tetragonal AsSb3U2 (P-4m2) by DFT-r2SCAN → ρ 9.57 g cm⁻³, formation energy ΔEcp relative to the most competing phases 103 meV atom⁻¹, atomisation energy per atom 4.15 eV/atom, total DOS at the Fermi energy 0.53 per eV per atom
(AlAs)_(1−x)(GaAs)_x with x = 20% (Cd doping 10^19 cm⁻³, Te co-doping 10^18.7 cm⁻³, growth temp. 900 °C, anion share 0.85) by our DFT code (r²SCAN) (remark: in holes, at the solubility limit) → log₁₀(doping limit/cm⁻³) 18.48
(0001)-oriented trigonal Cu4S4Sr7 surface (P-3m1) by DFT-PBE → electron work function 2.5 eV
C incorporated into GaN by VASP (PBE+U) → energy level above the valence-band maximum (VBM) 0.8810 eV, log₁₀ of the hole capture coefficient Cp -6.81 cm³/s, electron capture coefficient (radiative) 0.485 10⁻¹³ cm³/s
RhGe (Pnma) by DFT-r2SCAN → mean atomic volume 15 Å³ per atom; vs lab value: volume = 15.01 Å³/atom (diffraction)
tetragonal BePt2 (I4/mcm) by DFT-PBE → ρ 17.07 g cm⁻³, formation energy ΔEcp relative to the most competing phases 90 meV atom⁻¹, atomisation energy per atom 5.41 eV/atom, total DOS at the Fermi energy 0.50 per eV per atom
tetragonal CsCuF6Sn (I-4m2) by DFT-r2SCAN → mean atomic volume 19 Å³ per atom
Ge, doped with 10^20.47 cm⁻³ Ga, grown at 900 °C with 10^0 bar of hydrogen, annealed at 725 °C by VASP (PBEsol with hybrid band edges) (remark: in holes, at the solubility limit) → log₁₀(doping limit/cm⁻³) 20.67
antiperovskite lithium oxybromide (Pm-3m) by DFT-r2SCAN → magnetic moment 0.0 μ_B/atom
K2SnTeO6 (R3) by DFT-r2SCAN → self-trapped hole (STH) binding energy 1.03 eV, energy of the self-trapped hole level above the valence band maximum 2.64 eV
Si(111) surface with 2/3 ML of H and 1/3 ML of F at a strain of −1% by our DFT code (LDA) → ΔE of the grafting reaction -0.294 eV per site
diaspore (aluminium oxyhydroxide) by DFT-r2SCAN → energy of the self-trapped hole level above the valence band maximum 2.43 eV, self-trapped hole (STH) binding energy 0.83 eV
LiRhBi (F-43m), (331) surface by r²SCAN+rVV10 → specific surface energy 0.9 J m-2
orthorhombic Li2S3Si (Cmc21) by DFT-r2SCAN → ρ 1.95 g cm⁻³, formation energy ΔEcp relative to the most competing phases -10 meV atom⁻¹, atomisation energy per atom 3.99 eV/atom; vs lab value: density = 1.97 g/cm³ (equilibrium orthorhombic, calculated from lattice parameters)
(0001)-oriented rhombohedral Ag2Br6Zr surface (R-3) by HSE06, with the vacuum from r²SCAN+rVV10 → HSE06 ionization potential 7.24 eV, EA (HSE06) 4.30 eV
Ag(100)|MgO|MgO|NiO at −0.2% strain by PBE+U → electronic work function φ 3.63 eV, energy of ordering 63.8 meV, film stress–thickness product -1.76 N/m, separation work 0.382 J m-2
orthorhombic Ba2CO4 (Fmm2) by DFT-r2SCAN → magnetic moment 0.0 μ_B/atom
AlAs on GaAs at +0% strain, anion first by DFT-PBEsol → absolute value of the barrier strain 0.264 %
(110)-oriented tetragonal Pd2Zr surface (I4/mmm) by DFT-r2SCAN → specific surface energy 1.5 J m-2
orthorhombic Ba3In2N2 (Cmcm) by r²SCAN+rVV10 → magnetic moment 0.0 μ_B/atom
hexagonal Nb3Si3Ti2 (P63/mcm) by DFT-r2SCAN → ρ 6.10 g cm⁻³, atomisation energy per atom 6.05 eV/atom, total DOS at the Fermi energy 0.969 per eV per atom
NV defect in diamond (charge state −1, back Si, 0.5% C-13, 10% Si-29) by r²SCAN hyperfine tensors → nuclear memory count per defect centre 0.290
(001)-oriented tetragonal AsCo2P2Rh4 surface (I4mm) by RPBE → DFT (RPBE) adsorption energy for N* -0.22 eV, DFT (RPBE) adsorption energy for O* 0.75 eV, DFT-RPBE ΔΔE_ads(N − O) -0.97 eV
tetragonal pentatantalum trisilicide by DFT-r2SCAN → ρ 13.01 g cm⁻³, formation energy ΔEcp relative to the most competing phases 53 meV atom⁻¹, atomisation energy per atom 7.34 eV/atom, total DOS at the Fermi energy 0.42 per eV per atom; vs lab value: density = 13.06 g/cm³ (X-ray)
orthorhombic CsLiO (Cmce) by DFT-HSE06 → theoretical lowest direct bandgap 3.73 eV
monoclinic S12Sn5Zr (P2/m) by HSE06+D3 → mean atomic volume 22 Å³ per atom
half-Heusler PdSbYb by r²SCAN+rVV10 → magnetic moment 0.0 μ_B/atom
Ca-doped Al (0.3% Ca, grain size d = 50 nm, Σ5(310) GBs) by DFT-PBE → ΔE_seg -1.51 eV
rock-salt barium selenide (Fm-3m) by the study of doping limits (r²SCAN, against HSE06's band edges) → p-type doping limit relative to the valence band maximum -0.38 eV, n-type Fermi-level pinning position below the conduction band edge -1.57 eV
Li6SnGe2O9 (C2) by DFT-r2SCAN → hydrogenic donor binding energy 48.19 meV, orbit radius of a donor electron in the hydrogenic model 10.3 Å, ε_static (point-charge screening) 14.4
(310)-oriented cubic N12OP6Zn4 surface (I-43m) by DFT-r2SCAN (remark: may be polar) → specific surface energy 2.3 J m-2
GaSb grown in a hydrogen ambient (10^−3 bar, 700 °C, anion share 0.75) with Zn at a doping level of 10^19.95 cm⁻³ and given a post-growth anneal at 500 °C by VASP (PBEsol with hybrid band edges) → log₁₀(p/cm⁻³) 19.95, EA − EV 0.0107 eV, log10 of the solubility limit in cm⁻³ 20.42, μ − μ_sat -0.276 eV